crystal & space group & system & theory & remark & result & expt. \\
\hline
phenacite-type germanium(IV) nitride & - & (0001) biaxial strain, ε$_{∥}$ = +1%, ε$_{⊥}$ = 0 & DFT (PBE) & - & ⟨d$_{NN}$⟩ 1.871 angstrom; d$_{min}$(Ge–first shell) 1.871 angstrom; longest Ge–X distance (X = first-shell neighbor) 1.885 angstrom & - \\
rhombohedral Ga$_{3}$BSb$_{4}$ & R3m & - & DFT (PBEsol) & - & volume per atom 26 Å^3/atom & - \\
hexagonal intermetallic Cu$_{3}$Sn & P6$_{3}$/mmc & (0001) plane strained biaxially by -3% & DFT-LDA & - & (0001) out-of-plane strain 3.039 % & - \\
hexagonal Na$_{6}$AsBi & P$\bar{6}$m2 & - & PBE+D3(BJ) & doubtful & single-crystal elastic constant C44 8.69 GPa; Voigt-Reuss-Hill Poisson ratio ν$_{VRH}$ 0.268; aggregate compressional wave velocity V$_{P}$ 3.392 km/s; transverse sound velocity v$_{t}$ of the polycrystalline aggregate 1.911 km/s; elastic-constant Debye temperature T$_{D}$ 211.3 K & - \\
hexagonal OsBC & P6$_{3}$mc & - & LAK & - & average DOS within approximately ±0.2 eV of the Fermi level 0.463 states/eV per atom & - \\
Cd3Zn5S8 & P3m1 & - & HSE06@PBE & - & calculated min. direct gap 2.315 eV & - \\
NiAs-type titanium arsenide & P6$_{3}$/mmc & - & DFT (PBEsol) & - & volumetric mass density 5.953 g/cc; ⟨d$_{NN}$⟩ 2.578 angstrom; cell length a 3.605 angstrom; unit cell dimension c 6.085 angstrom; average distance from the Ti site to its 8 nearest neighbors 2.694 angstrom & a = 3.64, c = 6.15 Å (β, NiAs type) \\
rock-salt strontium sulphide & Fm$\bar{3}$m & - & DFT-LDA & - & average electron effective mass 0.41 mₑ & - \\
tetragonal CuSn$_{3}$O$_{4}$ (copper tin oxide) & P4mm & (100) plane strained biaxially by +3% & rev-vdW-DF2 & - & average DOS within approximately ±0.2 eV of the Fermi level 0.223 states/eV per atom; direction-averaged in-plane stress σ$_{ip}$ (positive for tension) 1.516 GPa & - \\
tetragonal Be$_{3}$ZnO$_{4}$ (beryllium zinc oxide) & I$\bar{4}$2m & (001) plane strained biaxially by +0.5% & DFT (PBEsol) & - & min. optical phonon freq. at Γ (imag. as negative) 245.1 1/cm; orientationally averaged electronic relative permittivity ε$_{r}$,∞ 3.483; mean long-wavelength refractive index 1.866; birefringence (n$_{e}$ − n$_{o}$) -0.005 & - \\
Cu2InAlO4 & P-3m1 & - & DFT (PBE) & doubtful & harmonic mean of the directional hole effective masses 3.362 mₑ & - \\
Pb3Ga5 & C222 & on the lattice of Pb3Sn5 & DFT (r2SCAN) & - & ⟨d$_{NN}$⟩ 2.856 angstrom; average distance from the Ga site to its 6 nearest neighbors 2.937 angstrom & - \\
tetragonal stannic oxide (SnO$_{2}$) & P4$_{2}$/nmc & - & hybrid DFT (HSE06) & - & calculated E$_{g}$ 2.6 eV & SnO2 (rutile, P42/mnm): band gap 3.6 eV (direct, low temperature) \\
orthorhombic Ag$_{5}$PS$_{4}$Cl$_{2}$ & Amm2 & +3.38% [001]/[100] shear strain & DFT (r2SCAN) & without LO-TO splitting & highest optical phonon frequency at Γ 511 1/cm & - \\
Cs2PtI6 & Fm-3m & - & DFT (PBEsol) & - & volume per atom 40 Å^3/atom & volume 38.59 Å³/atom (diffraction) \\
ZrAl3-type MnPd$_{3}$ & - & FM state & DFT (PBEsol) & doubtful & average DOS within approximately ±0.4 eV of the Fermi level 0.860 states/eV per atom; spin polarization near E$_{F}$ 7.29 % & - \\
orthorhombic copper monoselenide (CuSe) & Cmcm & - & PBE+D3(BJ) & - & average DOS within approximately ±0.4 eV of the Fermi level 0.365 states/eV per atom; structural energy difference relative to the P63/mmc form -13.19 meV/atom & - \\
GaBAsSb & R3m & - & DFT-LDA & - & volumetric mass density 5.814 g/cc; ⟨d$_{NN}$⟩ 2.204 angstrom; cell length a 3.807 angstrom; unit cell dimension c 18.92 angstrom; average distance from the B site to its 4 nearest neighbors 2.250 angstrom & - \\
monoclinic W$_{2}$Ti$_{2}$STe$_{7}$ & Cm & - & DFT (PBE) & doubtful: it includes the strain energy of another functional's geometry & ΔE$_{f}$ -0.3 eV/atom & - \\
CaV2P2O10 & Fdd2 & - & PBE+U & - & ΔE$_{f}$ -2.8 eV/atom & - \\
orthorhombic MoW$_{2}$NbC$_{4}$ (molybdenum tungsten niobium carbide) & Pmm2 & under 5 GPa pressure & revPBE & - & average DOS within approximately ±0.2 eV of the Fermi level 0.364 states/eV per atom & - \\
orthorhombic CdHgZnS$_{3}$ (cadmium mercury zinc sulfide) & Imm2 & - & DFT (PBEsol) & - & volumetric mass density 5.702 g/cc; ⟨d$_{NN}$⟩ 2.435 angstrom; cell length a 4.000 angstrom; b lattice parameter 4.005 angstrom; unit cell dimension c 17.25 angstrom; average distance from the S site to its 4 nearest neighbors 2.467 angstrom & - \\
ZrTiSi4 & Amm2 & - & DFT (PBEsol) & - & longest Si–X distance (X = first-shell neighbor) 3.077 angstrom & - \\
Ag3CuSn2 & Immm & - & DFT (PBE) & - & average DOS within approximately ±0.2 eV of the Fermi level 0.364 states/eV per atom & - \\
trigonal Li$_{2}$F (lithium fluoride) & P$\bar{3}$m1 & under uniaxial strain of -0.8% in the [11$\bar{2}$0] direction & DFT (PBEsol) & - & volume per atom 12 Å^3/atom & - \\
ferrous selenide (FeSe) & - & isolated sheet & WC & doubtful & average DOS within approximately ±0.2 eV of the Fermi level 0.701 states/eV per atom & - \\
monoclinic In$_{3}$Cu$_{5}$O$_{4}$ (indium copper oxide) & C2/m & - & DFT (PBE) & - & volume per atom 18 Å^3/atom & - \\
hexagonal Pd$_{8}$In$_{3}$Sb (palladium indium antimonide) & P$\bar{6}$m2 & - & DFT (PBE) & - & average DOS within approximately ±0.4 eV of the Fermi level 0.430 states/eV per atom & - \\
vanadium(III) chloride (VCl$_{3}$) & - & isolated sheet, lattice fixed to that of CrCl$_{3}$ & DFT (PBE) & - & average DOS within approximately ±0.2 eV of the Fermi level 1.085 states/eV per atom; spin polarization near E$_{F}$ 100 %; highest spin moment of any atom 1.876 Bohr magnetons & - \\
orthorhombic intermetallic NbWMo & Fmm2 & (001) plane strained biaxially by +3.6% & DFT (r2SCAN) & - & average DOS within approximately ±0.2 eV of the Fermi level 0.470 states/eV per atom; mean Fermi velocity ⟨v$_{F}$⟩ 7.847 10⁵ m/s & - \\
oldhamite (calcium sulphide) & - & - & DFT (PBEsol) & - & volume per atom 22 Å^3/atom & volume 23.03 Å³/atom (diffraction) \\
rhombohedral Al$_{2}$NP & R$\bar{3}$m & - & PET-OMAD-S (machine-learned potential) & - & volume per atom 12 Å^3/atom & - \\